With DFT (PBEsol), we obtain for Te_Br in Be₂YN₂Br in P-6m2 (1 in 4) (remark: doubtful: it includes the strain energy of another functional's geometry) a ΔE_sub of 0.9 eV.
Calculations on the (100) surface of Al5P3As2 in Imm2 (7.9 Å film) with HSEsol yield an E_vac − E_CBM of 4.2 eV.
Experiment gives PbBi2Te4 (R-3m) a band gap of 0.23 eV (an indirect gap, at 17 K, by angle-resolved photoemission, on a single crystal). With rev-vdW-DF2, we obtain for rucklidgeite (PbBi₂Te₄) in R-3m a calculated largest E_g near the Fermi energy of 0.440 eV and a calculated energy gap between occupied and unoccupied states of 0.440 eV.
Measurements on CoSi (P213) find a work function of 4.87 eV (polycrystal). Calculations on the (001) surface of B20 cobalt monosilicide in P2₁3 (11.0 Å film) with DFT-LDA yield a WF of 4.8 eV.
Calculations on the (010) surface of BaScGeSi in Amm2 (4.3 Å film) with DFT (PBE) yield a surface formation energy of 1.0 J/m2.
Calculations on an ultrathin sheet of InGaSeTe in Cm (2 layers) with optB88-vdW yield an E_vac − E_CBM of 4.5 eV.
With HSE06@PBE, we obtain for an ultrathin sheet of SnPtS₄ (tin platinum sulfide) in P2/m (2 layers) an IP of 6.7 eV.
Calculations on Ge_Ti⁰ (site 2 of 2) in Ti₄Si₃Ge in Fmmm (32-atom cell, from the pure elements) with DFT-LDA (remark: doubtful: it includes the strain energy of another functional's geometry) yield an E_f of 1.3 eV.